Simulation summary

In experiments on CsSnI2Br (alloy, Pm-3m), the band gap is 1.41 eV (film, 295 K, diffuse reflectance).
Q: What does HSE06@PBE give for CsSnI2Br (space group Pmmm)?
A: The calculated direct gap Eg,dir is 2.188 eV.